Benchmark for AuGa (Pnma)

Band gap. In the lab it is 0 eV (B31, a metal, no gap). Calculations give 0.00 eV with optB88-vdW, 0.00 eV with PBEsol, 0.00 eV with HSE06, 0.00 eV with r²SCAN+SOC, 0.00 eV with r²SCAN, 0.00 eV with rVV10, 0.00 eV with LDA, 0.00 eV with WC, 0.00 eV with SG4, 0.00 eV with r²SCAN+rVV10, 0.00 eV with TPSS, 0.00 eV with revTPSS, 0.00 eV with RPBE and 0.00 eV with PBE.

Melting point. Measurements give 734 K. Calculations give 637.4 K with PBEsol.

Volume. In the lab it is 17.14 Å³/atom (diffraction). Calculations give 18.53 Å³/atom with PBE, 17.56 Å³/atom with rMS-RPBEl, 17.79 Å³/atom with PET-MAD-S 1.6 (machine-learned potential), 16.88 Å³/atom with LDA, 17.45 Å³/atom with the RPA on the volume (on r²SCAN's orbitals), 17.43 Å³/atom with r²SCAN+rVV10, 17.33 Å³/atom with PET-OMAD-S (machine-learned potential), 17.38 Å³/atom with PBEsol, 17.15 Å³/atom with revTPSS, 17.74 Å³/atom with r²SCAN and 18.63 Å³/atom with MACE-MPA-0 (machine-learned potential).